Computed values

formula & space group & system & method & volume [Å³/atom] & expt. \\
\hline
Zr2CaBaO6 & P4/mmm, No. 123 & - & DFT (r2SCAN) & 14 & - \\
GeBi3SbS7 & P3m1 & -2% biaxial strain in the (0001) plane & DFT (LDA) & 23 & - \\
SnSi5C4Ge2 & P3m1, No. 156 & - & SevenNet-0 (machine-learned potential) & 14 & - \\
Na2HCl & R-3m & - & DFT (PBE) & 19 & - \\
BeHg2Te3 & P3m1, No. 156 & - & DFT (r2SCAN) & 31 & - \\
SnGeO4 & Cmmm, No. 65 & (010)-plane biaxial strain: +1.5% & CHGNet 0.3.0 (machine-learned potential) & 11 & - \\
Al2BiLuO6 & Fm-3m, No. 225 & at a pressure of 9 GPa & MACE-MPA-0 (machine-learned potential) & 10 & - \\
ZrHfI8 & P2, No. 3 & - & DFT (LDA) & 37 & - \\
Al2NP & P3m1, No. 156 & - & DFT (r2SCAN) & 15 & - \\
Ti2CN & R-3m, No. 166 & - & GFN1-xTB (tight binding) & 10 & - \\
PtCo3Cu2 & Cmmm, No. 65 & - & SevenNet-0 (machine-learned potential) & 12 & - \\
Si5GeN8 & Pm, No. 6 & (001)-plane biaxial strain: -0.75% & SevenNet-l3i5+D3(BJ) (machine-learned potential) & 11 & - \\
Nb3MoS8 & Pmm2 & +2% uniaxial strain along [001] & rev-vdW-DF2 & 19 & - \\
ThGeO4 & I41/amd & -3% uniaxial strain along [100] & SevenNet-0 (machine-learned potential) & 14 & unstrained ThGeO4 (I41/amd): volume = 14.24 Å³/atom (diffraction) \\
Li2TaNbS6 & R-3 & - & DFT (PBE) & 19 & - \\
CoMo2 & Fm-3m, No. 225 & - & DFT (PBE) & 16 & - \\
Zn2CdS3 & P3m1, No. 156 & ε_[1-100] = -1.2%, uniaxial & DFT (PBE) & 22 & - \\
europium(II) hydride & Pnma, No. 62 & (001)-plane biaxial strain: -0.75% & SevenNet-l3i5+D3(BJ) (machine-learned potential) & 13 & unstrained EuH2 (Pnma): volume = 14.20 Å³/atom (diffraction) \\
Pd2GeSi & Pmn2_1, No. 31 & - & PET-OMat-S (machine-learned potential) & 16 & - \\
In3Te4 & R-3m, No. 166 & (0001)-plane biaxial strain: +0.8% & DFT (LDA) & 30 & - \\
wurtzite GaSb & P63mc & - & DFT (PBEsol) & 29 & - \\
CaMg2As2 & P-3m1 & - & RPBE & 25 & volume = 23.26 Å³/atom (diffraction) \\
Sn3Mg4SiP8 & P3m1, No. 156 & - & DFT (PBE) & 25 & - \\
rock-salt InSb & Fm-3m & +1% biaxial strain in the (001) plane & DFT (r2SCAN) & 29 & unstrained InSb (F-43m): volume = 33.98 Å³/atom (diffraction) \\